Simulation summary

Gd4Co2In5 in P2/m was studied in PBE+U, where its largest spin moment on one atom equals 7.000 μB. Mg2SSe in Pmn2_1 was studied in HSE06@PBE, where its calculated band gap equals 3.55 eV. Within MACE-MPA-0 (machine-learned potential), HfZrN2O in Cm (biaxial ε_∥ = +3%, (010) plane) is found to have an energy relative to the unstrained cell of 23.91 meV/atom and a mean in-plane stress, positive in tension of 10.01 GPa. Within PBE, Mg5S4Se in I4/mmm (remark: doubtful) is found to have a mean electron mass of 0.34 electron masses. In2AuGaP4 in Pmm2 (+2.4% biaxial strain in the (100) plane, other dimensions held) was studied in LDA, where its density of states within about 0.2 eV of the Fermi level equals 0.393 states/eV per atom. Within HSE06@PBE, ZrMoO5 in I4mm (at 12 gigapascals) is found to have a calculated smallest direct gap of 3.005 eV. InGaN2 in Pmn2_1 (under uniaxial strain of +2% in the [010] direction, other dimensions fixed) was studied in HSE06@PBE, where its calculated band gap equals 1.13 eV. Experimentally, In0.5Ga0.5N (alloy, wurtzite, P63mc) has a band gap of 1.75 eV (film, 295 K, optical absorption). Within PBE, HfZr2TiO8 in P-4m2 (at 4 gigapascals) is found to have a calculated smallest direct gap of 2.386 eV.